Computed values

DFT (LDA) predicts that InGaN2 (space group P3m1) (P3m1 order with 12% unlike pairs) has a volume of 13.1 Å³ per atom.
DFT (LDA) gives cubic ordered K0.5Na0.5ZnF3 (space group Fm-3m) (uniaxial strain ε = +3% along [001]) a mean electron effective mass of 0.44 electron masses.
PET-OMat-S (machine-learned potential) predicts that trigonal AlAs6Ga2In3 (space group P31m) has a shear modulus (Hill average) of 29.52 GPa, a Young's modulus (Hill average) of 74.35 GPa, an elastic constant C11 of 92.29 GPa, an elastic constant C12 of 36.32 GPa, an elastic constant C13 of 23.41 GPa and an elastic constant C33 of 112.6 GPa.
DFT-PBEsol gives tetragonal Cd3Se2Te (space group I4/mmm) a density of 7.179 g/cm³, a mean distance to the nearest neighbour of 2.794 Å, a lattice constant a of 4.071 Å, a lattice constant c of 17.38 Å and a mean distance from the Cd site to its 6 nearest neighbours of 2.886 Å.
DFT-PBE predicts that rocksalt AsSn has a volume of 24.4 Å³ per atom.
RPBE predicts that trigonal CoFePd (space group P3m1) (uniaxial strain ε = +2% along [0001]) has a net magnetic moment of 1.59 μB per atom.
PET-OMAD-S (machine-learned potential) predicts that orthorhombic InN3Sc2 (space group Immm) (-2.4% (001) biaxial strain) has a lowest optical phonon at the zone centre (negative if imaginary) of 144.0 cm⁻¹.
DFT-PBE gives Mn20Al3B6 (space group Fm-3m) a formation energy of -0.25 eV per atom.
DFT (LDA) predicts that trigonal Al2Cd2O5 (space group P-3m1) (at a pressure of 4 GPa) has a calculated smallest direct gap of 1.287 eV.
r2SCAN+rVV10 predicts that monoclinic Bi5Sb3Se12 (space group Pm) has a calculated smallest direct gap of 1.139 eV.
PET-OMAD-S (machine-learned potential) predicts that monoclinic N4PbSi2 (space group P21/m) (remark: without LO-TO splitting) has a highest zone-center phonon frequency of 995 cm⁻¹.
DFT-PBEsol predicts that Ba2FeWO6 (space group Fm-3m) (+1% biaxial strain in the (001) plane) has a net magnetic moment of 0.40 μB per atom.
rVV10 predicts that orthorhombic MoReSe4 (space group Pmma) (at a pressure of 2 GPa) has a density of states within about 0.4 eV of the Fermi level of 0.406 states/eV per atom.
MACE-MPA-0 (machine-learned potential) gives tetragonal AuCu2Ti (space group P4/mmm) (-1% (001) biaxial strain) an energy relative to the unstrained cell of 0.932 meV/atom and a mean in-plane stress, positive in tension of -1.002 GPa.
DFT-PBE gives cubic ordered Sc0.25In0.75N (space group Pm-3m) (uniaxial strain ε = +2.4% along [111]) a lattice constant a of 4.692 Å, a density of 7.166 g/cm³, a mean distance to the nearest neighbour of 2.346 Å, a shortest distance from In to its first shell of neighbours of 2.346 Å, a longest distance from In to its first shell of neighbours of 2.346 Å and a mean transverse strain of -0.454 %.
MACE-MPA-0+D3(BJ) (machine-learned potential) gives rhombohedral GaInO3 (space group R32) a volume of 11.4 Å³ per atom. As measured, GaInO3 (P63/mmc) has a volume of 11.42 Å³/atom (diffraction).
DFT-PBEsol predicts that orthorhombic NbO4V (space group Pbcn) has a density of states within about 0.4 eV of the Fermi level of 0.367 states/eV per atom, a spin polarisation near the Fermi level of 66.06 %, a largest spin moment on one atom of 1.573 μB and an energy relative to the Pc structure of -11.71 meV/atom.
rev-vdW-DF2 gives hexagonal S4SnW (space group P-6m2) (at a pressure of 1.5 GPa) a volume of 19.4 Å³ per atom.
DFT-PBE gives Y3Sc4InN8 (space group Pm) a lattice constant a of 5.780 Å, a lattice constant b of 3.324 Å, a lattice constant c of 10.96 Å, a density of 5.390 g/cm³, a mean distance to the nearest neighbour of 2.288 Å and a β of the conventional cell of 99.80 °.
PET-MAD-S 1.6+D3(BJ) (machine-learned potential) gives rhombohedral Bi2S3 (space group R-3m) (-1.5% (0001) biaxial strain) a lowest optical phonon at the zone centre (negative if imaginary) of 40.90 cm⁻¹.
SevenNet-0 (machine-learned potential) gives Pd2NiCd (space group Pmm2) a shear modulus (Hill average) of 25.65 GPa, a Young's modulus (Hill average) of 72.51 GPa, a Poisson's ratio (Hill average) of 0.414, a longitudinal speed of sound in a polycrystal of 4.088 km/s, a transverse speed of sound in a polycrystal of 1.569 km/s and an elastic Debye temperature of 213.4 K.
DFT-PBE predicts that YInN2 (space group R-3m) has a formation energy of -0.71 eV per atom.
DFT-PBE gives rhombohedral FeGaO6Sb2 (space group R3) (-2% (0001) biaxial strain) (remark: doubtful) a mean electron effective mass of 7.59 electron masses.
DFT (LDA) gives a nanosheet of H2O2Zn a mean in-plane Young's modulus of the sheet of 49.45 N/m.
PET-MAD-S 1.6 (machine-learned potential) predicts that cubic La3Tl (space group Pm-3m) (+0.5% (001) biaxial strain) has an energy relative to the unstrained cell of -0.045 meV/atom and a mean in-plane stress, positive in tension of 0.038 GPa.
MACE-MPA-0 (machine-learned potential) gives tetragonal CuErNiSi2 (space group I-4m2) an elastic constant C44 of 77.76 GPa.
DFT-PBE gives tetragonal Ga10Ho2Mn (space group I4/mmm) a volume of 19.2 Å³ per atom.
PET-OMat-S (machine-learned potential) predicts that In3Ga (space group Cmmm) (-1.5% biaxial strain in the (100) plane) has a volume of 25.1 Å³ per atom.
PBE+D3(BJ) gives LaAlTe3 (space group P3m1) a formation energy of -0.83 eV per atom.
HSE06@PBE predicts that orthorhombic ordered Hf0.25Zr0.75O2 (space group Amm2) (-2% (001) biaxial strain) has a calculated band gap of 6.34 eV.
PBE+D3 predicts that monoclinic CsH2O4Sb (space group P21) (-2.25% (001) biaxial strain) has a mean electron effective mass of 0.63 electron masses.
MACE-MPA-0 (machine-learned potential) predicts that MgY2GeO6 (space group P4/mmm) (remark: without LO-TO splitting) has a highest zone-center phonon frequency of 805 cm⁻¹.